Pt2AgGa2 (P4/mbm), neutral Pt vacancy, 30-atom cell | r²SCAN | electronic DOS in a window of about ±0.4 eV centered on the Fermi energy: 0.242 states/eV per atom
Mo₃VS₆Se₂ (P3m1), neutral sulfur on the selenium site (S_Se) (site 1 of 2), supercell size: 36 atoms | LDA | electronic DOS in a window of about ±0.4 eV centered on the Fermi energy: 0.203 states/eV per atom | degree of spin polarisation around EF: -10.75 % | net μ_spin per cell: 1.685 Bohr magnetons | largest local magnetic moment (spin contribution): 0.650 Bohr magnetons
Mg₁₂PdIn₃ (P4/mmm), neutral palladium on the indium site (Pd_In) (site 2 of 2), supercell size: 32 atoms | GGA-PBEsol | electronic DOS in a window of about ±0.4 eV centered on the Fermi energy: 0.414 states/eV per atom
sudovikovite (PtSe₂), tin-on-platinum substitution (Sn_Pt), 1/9 substitution | HSE12s | electronic DOS in a window of about ±0.4 eV centered on the Fermi energy: 0.042 states/eV per atom
NpAl₂ (Fd3̄m) | GGA-PBEsol | electronic DOS in a window of about ±0.4 eV centered on the Fermi energy: 1.917 states/eV per atom | degree of spin polarisation around EF: 69.05 % | largest local magnetic moment (spin contribution): 3.711 Bohr magnetons [expt.: ordered moment = 1.5 μB (for Np, by neutron diffraction, on a polycrystal)]
Ca₆Mg₃Cu₁₀Au₂Ga₉ (C222), near pair | vdW-DF2 | electronic DOS in a window of about ±0.4 eV centered on the Fermi energy: 0.481 states/eV per atom
NbPd₂ (Immm), tungsten-on-niobium substitution (W_Nb), W doping level: 11.1% | r2SCAN+SOC | electronic DOS in a window of about ±0.4 eV centered on the Fermi energy: 0.593 states/eV per atom
Ga₂Al (P4/mmm), neutral gallium on the aluminum site (Ga_Al), supercell size: 54 atoms | r²SCAN | electronic DOS in a window of about ±0.4 eV centered on the Fermi energy: 0.364 states/eV per atom
V₄NiRh₃ (Amm2) | GGA-PBEsol | electronic DOS in a window of about ±0.4 eV centered on the Fermi energy: 1.043 states/eV per atom | ΔE_mix vs. Cmmm VRh and Cmmm VNi: 16.08 meV/atom
Mo₅Al₃ (C2/c), titanium-on-molybdenum substitution (Ti_Mo) (14-fold site), 1/20 substitution | GGA-PBEsol | electronic DOS in a window of about ±0.4 eV centered on the Fermi energy: 0.581 states/eV per atom
Hf₂TaS₂Se₄ (P3m1), neutral tantalum on the hafnium site (Ta_Hf) (next to 3 S and 3 Se), supercell size: 36 atoms | vdW-DF3-opt2 | electronic DOS in a window of about ±0.4 eV centered on the Fermi energy: 0.359 states/eV per atom
TaNi₁₄Ga (P4/mmm), neutral nickel vacancy (V_Ni) (site 1 of 5), supercell size: 32 atoms | GGA-PBEsol | electronic DOS in a window of about ±0.4 eV centered on the Fermi energy: 1.264 states/eV per atom | degree of spin polarisation around EF: -39.24 % | net μ_spin per cell: 9.502 Bohr magnetons | largest local magnetic moment (spin contribution): 0.767 Bohr magnetons
Ba5Al6 (P-6m2), Rb substituting for Ba (5-fold site), 1 in 15 | r2SCAN+D3(BJ) | electronic DOS in a window of about ±0.4 eV centered on the Fermi energy: 0.608 states/eV per atom
GaAl₃N₂As₂ (P3m1), silicon-on-arsenic substitution (Si_As) (next to 4 Al), 1/8 substitution | WC | electronic DOS in a window of about ±0.4 eV centered on the Fermi energy: 0.144 states/eV per atom
Ta7WC4 (Pm) | TM | electronic DOS in a window of about ±0.4 eV centered on the Fermi energy: 0.314 states/eV per atom
Zr3TaC2N2 (R-3m), neutral Ta vacancy, 32-atom cell | GGA-PBEsol | electronic DOS in a window of about ±0.4 eV centered on the Fermi energy: 0.259 states/eV per atom
Sc₆C₂PSe₃ (P1̄) | HISS | electronic DOS in a window of about ±0.4 eV centered on the Fermi energy: 0.183 states/eV per atom
TaMn₂Si (Fm3̄m), neutral tantalum vacancy (V_Ta), supercell size: 32 atoms | HSE | electronic DOS in a window of about ±0.4 eV centered on the Fermi energy: 0.320 states/eV per atom | degree of spin polarisation around EF: 27.10 % | net μ_spin per cell: 20.55 Bohr magnetons | largest local magnetic moment (spin contribution): 3.264 Bohr magnetons
Ba2SrAg12 (Fmmm) | r²SCAN | electronic DOS in a window of about ±0.4 eV centered on the Fermi energy: 0.315 states/eV per atom | ΔE_mix vs. I4/mmm SrAg₄ and I4/mmm BaAg₄: 4.020 meV/atom
Ag₂In (P6̄2m) | OFR2 (remark: doubtful: the k-mesh, or the interpolation on it, may be too coarse) | electronic DOS in a window of about ±0.4 eV centered on the Fermi energy: 0.282 states/eV per atom
Sr2Ir3AgGa4 (P-4m2) | r2SCAN+D3(BJ) | electronic DOS in a window of about ±0.4 eV centered on the Fermi energy: 0.445 states/eV per atom
HfZr₅N₆ (P6̄m2) | r2SCAN+SOC | electronic DOS in a window of about ±0.4 eV centered on the Fermi energy: 0.243 states/eV per atom
Sn4Te5 (P-3m1), S substituting for Te (site 1 of 3), 20% S | v2-sregTM | electronic DOS in a window of about ±0.4 eV centered on the Fermi energy: 0.443 states/eV per atom
PdBiSe (P2₁3), tin-on-palladium substitution (Sn_Pd), 1/8 substitution | GGA-PBEsol | electronic DOS in a window of about ±0.4 eV centered on the Fermi energy: 0.358 states/eV per atom